Simulation summary

tetragonal Cs1 Cu1 O1 [I4/mmm, #139]; hybrid DFT (HSE06); calculated direct gap Eg,dir: 2.482 eV; Voigt–Reuss–Hill shear modulus: 8.75 GPa; Young's modulus (Voigt–Reuss–Hill average): 23.53 GPa; C11: 40.62 GPa; C12: 16.97 GPa; C13: 16.77 GPa
cubic O2 Sn1 [Fd-3m, #227], shear strain of +4.5% between the [110] and [001] directions; GW (G0W0@PBE); calculated direct gap Eg,dir: 3.443 eV [measured: unstrained O2 Sn1 (P42/mnm): band gap 3.6 eV (bulk)]
Rb2BaSn2Se4 [C2/m]; SG4; calculated direct gap Eg,dir: 0.793 eV
Ba2HfGeO6 [P4/mmm]; DFT-PBEsol; calculated direct gap Eg,dir: 1.985 eV
MgCdHg2Se4 [P3m1], -1% biaxial strain in the (0001) plane; r2SCANh; calculated direct gap Eg,dir: 0.592 eV
triclinic CH2P4 [P1, #1]; DFT (LDA); calculated direct gap Eg,dir: 1.621 eV
orthorhombic Cs3 Nb1 O2 S2 [Imm2, #44]; DSH; calculated direct gap Eg,dir: 5.543 eV
Mg5HgSSe5 [R3]; DFT (LDA); calculated direct gap Eg,dir: 1.670 eV
triclinic N [P-1, #2], +1.5% uniaxial deformation along [010], cell otherwise fixed; r2SCANh; calculated direct gap Eg,dir: 8.716 eV [measured: N2 (Pa-3): optical gap 8.5 eV (film, 6 K, VUV absorption)]
1T-SnSe2 [P-3m1, #164]; HSE06+D3(BJ); calculated direct gap Eg,dir: 1.856 eV; Voigt–Reuss–Hill shear modulus: 24.45 GPa; Young's modulus (Voigt–Reuss–Hill average): 61.13 GPa; isotropic Poisson ratio (VRH): 0.250; polycrystalline longitudinal sound velocity: 3.435 km/s; speed of sound (shear waves, polycrystal): 1.983 km/s [measured: smallest direct gap 1.97 eV (CdI2 type, single crystal, 77 K, allowed direct transitions, optical absorption edge)]
rhombohedral Te [R-3, #148]; PBEsol+D3; calculated direct gap Eg,dir: 0.881 eV [measured: Te (P3121): band gap 0.34 eV (300 K)]
Ba4Bi2S [I4/mmm]; hybrid DFT (HSE06); calculated direct gap Eg,dir: 0.978 eV; mh* (harmonic average over directions): 0.369 m_0
rhombohedral ordered CoSbSe0.25S0.75 [R3, #146], in the unit cell of Ir4Sb4SeS3; vdW-DF2; calculated direct gap Eg,dir: 0.780 eV
tetragonal S4 Sn1 Zr1 [P-4m2, #115], ε_[001] = -3%, uniaxial; hybrid DFT (HSE06); calculated direct gap Eg,dir: 1.891 eV; energy difference ΔE with respect to the unstrained lattice: 3.381 meV per atom; uniaxial normal stress (compression negative): -1.443 GPa
AsOF [P21], +0.5% biaxial strain in the (010) plane; HSE06+D3(BJ); calculated direct gap Eg,dir: 5.662 eV
monoclinic Br2 C4 F6 Te1 [C2/c, #15], under 4.5 GPa pressure; HSE06+D3; calculated direct gap Eg,dir: 3.292 eV
rhombohedral Ga2 S3 [R-3m, #166], under 1.5 GPa pressure; r2SCAN+rVV10; calculated direct gap Eg,dir: 0.886 eV [measured: Ga2 S3 (Cc) at ambient pressure: band gap 2.8 eV]
triclinic C8H20Cu2I2N4S4 [P-1, #2]; DD-RSH-CAM; calculated direct gap Eg,dir: 4.809 eV
monoclinic Bi2 S3 [P21/m, #11]; hybrid DFT (HSE06); calculated direct gap Eg,dir: 1.827 eV [measured: Bi2 S3 (Pnma): smallest direct gap 1.7 eV (electrodeposited film)]
H4SnNCl3 [R3]; hybrid DFT (HSE06); calculated direct gap Eg,dir: 3.636 eV; mh* (harmonic average over directions): 0.469 m_0
monoclinic ordered FeAl1.5Ga0.5 [C2, #5], in the unit cell of Ru2Al3Ga; B1WC; calculated direct gap Eg,dir: 1.290 eV
chalcopyrite AgAlS2 [I-42d, #122], biaxially strained by +2% in the (100) plane, cell otherwise fixed; BEEF-vdW; calculated direct gap Eg,dir: 1.982 eV [measured: unstrained AgAlS2 (chalcopyrite, I-42d): band gap 3.13 eV]
SnBr2 [Pnma], +1.5% uniaxial strain along [001]; evGW@r2SCAN; calculated direct gap Eg,dir: 3.823 eV [measured: unstrained SnBr2 (Pnma): band gap 3.5 eV (single crystal, 300 K, optical absorption)]
LiNbRhAl [F-43m]; r2SCAN0; calculated direct gap Eg,dir: 2.150 eV